DFT results

crystal & symmetry & case & functional & remark & result & experiment \\
\hline
bct Sn & I4/mmm & -1.2% uniaxial strain along [100] & AM05 & - & density of states within about 0.2 eV of the Fermi energy 0.538 states/eV per atom; Fermi velocity averaged over the Fermi surface 15.16 10⁵ m/s; strain-induced change in total energy 0.541 meV atom⁻¹; longitudinal stress in uniaxial tension (+) or compression (−) -0.410 GPa & - \\
R8 germanium & - & -2.25% biaxial strain in the (11-20) plane & DFT-PBE & - & density of states within about 0.2 eV of the Fermi energy 0.126 states/eV per atom & - \\
GaB3N2P2 & #44 & - & MACE-MPA-0+D3(BJ) (machine-learned potential) & doubtful: it relaxed to a cell whose proportions differ from the given one's by over 8%; without LO-TO splitting & top zone-centre optical mode 1098 cm-1 & - \\
Ga3AlN4 & P3m1 & - & DFT (LDA) & - & mean atomic volume 11.0 Å3/atom & - \\
Hf4CN3 & #166 & - & DFT (LDA) & - & density of states within about 0.2 eV of the Fermi energy 0.272 states/eV per atom & - \\
ordered TaGa0.5Al0.5 & #47 & -1.5% biaxial strain in the (001) plane & DFT-PBEsol & - & longest Al–neighbour distance in the first coordination sphere 2.835 Å; out-of-plane strain ε_⊥ for the (001) orientation 0.750 % & - \\
CoAuSn2 & #164 & - & MACE-MPA-0 (machine-learned potential) & - & mean atomic volume 19.8 Å3/atom & - \\
ScAlZrO5 & #38 & at 6 GPa & WC & - & m_h* (harmonic average over directions) 1.557 m₀ & - \\
ScGaP2O8 & #81 & +1% biaxial strain in the (001) plane & DFT-r2SCAN & - & computed min. direct gap 5.703 eV & - \\
rock-salt lithium chloride & #225 & -1% uniaxial strain along [111] & PET-MAD-S 1.6 (machine-learned potential) & - & wavenumber of the lowest-lying optical phonon at the Brillouin zone centre (negative if imaginary) 192.9 cm-1 & - \\
C15 MgZn2 & #227 & started as Fd-3m & DFT-r2SCAN & - & crystal density 5.359 g/cm³; average nearest-neighbor distance 2.718 Å; unit cell dimension a 7.271 Å; minimum nearest-neighbour distance for Zn 2.571 Å & MgZn2 (η', distorted Ni2In (B8_2) type, P21/m): density = 4.34 g/cm³ (density from lattice constants, precipitate in Al-Zn-Mg alloy, electron diffraction) \\
RuMo7 & P2/m & - & PBEsol+SOC & - & density of states within about 0.2 eV of the Fermi energy 0.907 states/eV per atom & - \\
GaAl6N7 & #160 & at 5 GPa & PBE+D3 & - & m_h* (harmonic average over directions) 0.762 m₀ & - \\
ZnPtO3 & #63 & at 4 GPa & revPBE & - & mean atomic volume 10.6 Å3/atom & - \\
Co2GePd2Si5 & P4mm & - & DFT-PBEsol & - & crystal density 6.975 g/cm³; average nearest-neighbor distance 2.502 Å; unit cell dimension a 2.854 Å; c 15.89 Å; average distance from the Ge site to its 12 nearest neighbors 2.848 Å & - \\
ordered Zr0.5Ti0.5O2 & #65 & - & SevenNet-l3i5+D3(BJ) (machine-learned potential) & - & formation energy from the elements -3.16 eV/atom & ZrTiO4 (Pbcn): formation enthalpy = -2024.1 kJ/mol (298 K) \\
diamond (carbon) & - & - & AIREBO (force field) & - & mean atomic volume 5.6 Å3/atom & volume = 5.67 Å³/atom (323 K, diffraction) \\
CoNiAl2 & #123 & -1.2% biaxial strain in the (100) plane & PET-OMAD-S (machine-learned potential) & - & strain-induced change in total energy 2.292 meV atom⁻¹; half-trace of the in-plane stress tensor (compression negative) -2.564 GPa & - \\
BaCr2Sb2O7 & #5 & - & PBE+U & - & computed E_CBM − E_VBM over the mesh k-points only (may exceed the true E_g, taken as 0 if below 0.1 eV) 1.84 eV & - \\
Zn5S3Se2 & Imm2 & - & DFT-PBE & - & mean atomic volume 19.1 Å3/atom & - \\
CrFe2B3 & #38 & - & DFT-PBEsol & - & formation energy from the elements -0.47 eV/atom & - \\
MgZn5O6 & #8 & +3.6% uniaxial strain along [001] & DFT-PBE & - & mean atomic volume 12.5 Å3/atom & - \\
Zn5Cu3O8 & #8 & at 1 GPa & rev-vdW-DF2 & - & crystal density 5.677 g/cm³; average nearest-neighbor distance 1.959 Å; average distance from the Cu site to its 4 nearest neighbors 1.969 Å & - \\
NbCo2 & #227 & - & DFT-PBEsol & - & unit cell dimension a 6.645 Å; crystal density 9.541 g/cm³; average nearest-neighbor distance 2.485 Å & a = 6.774 Å (diffraction) \\